First-principles data

formula & symmetry & case & method & calculated VBM–CBM gap [eV] & observed \\
\hline
Cl8SiTa & Pm & - & HSE06 hybrid DFT & 2.30 & - \\
Ag4Cs3Te6 & P4/mmm & no spin & r²SCAN+rVV10 & 0.00 & - \\
AgF2K & I41/amd & - & HSE06 hybrid DFT & 3.40 & - \\
La2Pt4Bi & P4/mmm & - & DFT (PBE) & 0.00 & - \\
rubidium ozonide & P21/c & - & r2SCAN meta-GGA & 1.65 & - \\
Cl5K2Pt & P4/mmm & - & HSEsol & 0.73 & - \\
KMnFeAs2 & I-4m2 & - & HSE06 hybrid DFT & 0.52 & - \\
BaTiS3 & Cmc21 & - & HSE06 hybrid DFT & 0.78 & BaTiS3 (quasi-1D hexagonal, P63cm): band gap 0.28 eV (optical absorption) \\
BaLiSb & Amm2 & - & HSEsol & 0.54 & - \\
Bi2ThO3Se2 & P4/nmm & - & HSE06 hybrid DFT & 1.19 & - \\
C3RuTa4 & R-3m & - & r2SCAN meta-GGA & 0.00 & - \\
Au4Cs2PSb & I-4m2 & - & HSE06 hybrid DFT & 1.81 & - \\